intermetallic PdCuBe$_2$ (space group #225), element: Pd
functional: PET-MAD, harmonic (on a structure that the potential relaxed and DFT didn't)
lowest optical phonon at Γ (negative if imaginary) by a learned potential: 177 cm⁻¹
highest phonon at Γ without the LO shift by a learned potential: 428 cm⁻¹
lowest phonon among the waves that double the cell (negative if imaginary) by a learned potential: 107 cm⁻¹
most imaginary phonon (negative, or 0 if there is none) by a learned potential: 0 cm⁻¹
top of the phonon spectrum by a learned potential: 453 cm⁻¹
mean phonon frequency by a learned potential: 275 cm⁻¹

barium cadmium titanium oxide BaCdTi$_2$O$_6$ (space group #148)
functional: DFT (r2SCAN)
density: 5.63 g/cm³
energy above competing phases: 68 meV/atom
cohesive energy: 5.86 eV/atom

NdBi$_2$O$_4$I (space group #123)
functional: the Bethe-Salpeter equation for an X-ray absorption spectrum (on r2SCAN's bands)
cross-section at the first peak of the O K edge by the Bethe-Salpeter equation: 2.145 Mb

potassium copper phosphide K$_2$CuP (space group #63)
functional: an optimally tuned hybrid (PBE-based, with a spin-orbit correction)
computed excess of the least direct gap over the band gap, by the optimally tuned hybrid: 0.11 eV

lithium barium phosphide LiBaP (space group #194), temperature: 600, doping: 20
functional: scattering in proportion to the density of states in r2SCAN with spin-orbit coupling
Seebeck coefficient with 10²⁰ electrons per cm³ at 600 K, with scattering in proportion to the density of states: -181 μV/K
Seebeck coefficient with 10²⁰ holes per cm³ at 600 K, with scattering in proportion to the density of states: 124 μV/K

intermetallic SrErMg$_2$ (space group #123)
functional: DFT (r2SCAN)
remark: 4f moments left out
largest atomic moment: 0.11 μB
magnetisation: 0.02 T
size of the spin polarisation at Fermi level: 11 %
lead of parallel spins over the best other order: 9 meV per magnetic atom

NbSbS$_2$ (space group #194)
functional: r2SCAN+rVV10
volume: 21 Å³/atom

Sr4CaO(O2)4 (space group I4/mmm)
functional: hybrid DFT (HSE06)
volume: 14 Å³/atom

Rb2AgVSe4 (space group Fddd)
functional: r2SCAN+rVV10
volume: 30 Å³/atom
lab value: volume = 30.71 Å³/atom (diffraction)

LaTbO3 (space group P3m1)
functional: a learned potential, at 300 K with vibrations, on a structure that the potential relaxed and DFT didn't
volume at 300 K with vibrations by a learned potential: 15.17 Å³ per atom

potassium magnesium beryllium fluoride K$_2$MgBeF$_6$ (space group #225)
functional: DFT (r2SCAN)
volume: 11 Å³/atom

lithium magnesium bismuth antimonide LiMg$_4$BiSb$_2$ (space group #166)
functional: DFT (r2SCAN)
energy of formation: -0.5 eV/atom

BaZnTe2O7 (space group Ama2)
functional: DFT (r2SCAN)
computed band gap: 2.4 eV

TlYO2 (space group R-3m)
functional: DFT (r2SCAN)
density: 8.00 g/cm³
cohesive energy: 5.54 eV/atom

CaHBr (space group P4/nmm)
functional: r2SCAN+rVV10
computed least direct gap: 4.42 eV

Rb2SrCl4 (space group I4/mmm)
functional: r2SCAN+D3
net moment: 0.0 μB/atom

nickel beryllium phosphide Ni$_2$BeP$_2$ (space group #115)
functional: DFT (r2SCAN)
energy of formation: -0.2 eV/atom

strontium cadmium germanide SrCd$_2$Ge$_2$ (space group #139)
functional: phonons alone in PBEsol, at 300 K
mean free path of electrons at 300 K: 4.6 nm

Mg$_6$SbPN$_2$ (space group #139)
functional: DD-r2SCANH with spin-orbit coupling
excess of the least direct gap over the band gap by DD-r2SCANH: 0.00 eV

lithium strontium copper nitride Li$_9$Sr$_2$Cu$_2$N$_5$ (space group #65)
functional: DFT (r2SCAN)
energy of formation: -0.5 eV/atom

lithium nitride LiN$_2$ (space group #194)
functional: DFT (r2SCAN)
computed band gap: 0.0 eV

YP12I3 (space group P-1)
functional: r2SCAN+rVV10, averaged at 300 K
mean hole mass: 0.38 mₑ

thallium indium chloride TlInCl$_2$ (space group #51)
functional: r2SCAN+rVV10
net moment: 0.0 μB/atom

Th$_2$COF$_2$ (space group #160)
functional: DD-r2SCANH with spin-orbit coupling
excess of the least direct gap over the band gap by DD-r2SCANH: 0.34 eV

intermetallic HfNbMo$_4$ (space group #216)
functional: DFT (r2SCAN)
computed band gap: 0.0 eV

thorium nitride chloride (ThNCl) (space group #129), temperature: 300
functional: Boltzmann equation in r2SCAN
mean lattice thermal conductivity at 300 K by the Boltzmann equation in r2SCAN: 7.98 W/(m K)

GaAlAs2 (space group R3m)
functional: r2SCAN+rVV10
net moment: 0.0 μB/atom

hafnium titanate (HfTiO$_4$) (space group #15)
functional: DFT (r2SCAN)
lattice thermal conductivity in its best direction at 300 K by the Boltzmann equation in r2SCAN: 7.81 W/(m K)
free path beyond which half of the heat is carried at 300 K by the Boltzmann equation in r2SCAN: 32.7 nm
mean lattice thermal conductivity with one isotope of each element at 300 K by the Boltzmann equation in r2SCAN: 6.61 W/(m K)
share of the heat-carrying phonons' scattering that is by four-phonon collisions at 300 K by the Boltzmann equation in r2SCAN: 5 %

SrPd2H3 (space group I4/mmm)
functional: DFT (PBEsol)
net moment: 0.0 μB/atom

lithium copper hafnium selenide LiCuHfSe$_3$ (space group #36)
functional: DFT (r2SCAN)
energy of formation: -1.2 eV/atom

intermetallic ReTc$_3$ (space group #187)
functional: DFT (r2SCAN)
volume: 14 Å³/atom

intermetallic MgPt$_4$In$_4$ (space group #166), wavelength: 633, thickness: 10
functional: DFT (PBE)
chroma C*: 14
share of sunlight that a flat surface absorbs: 32 %
share of daylight that a film 10 nm thick passes: 39 %
width of the hyperbolic range of photon energy: 0.00 eV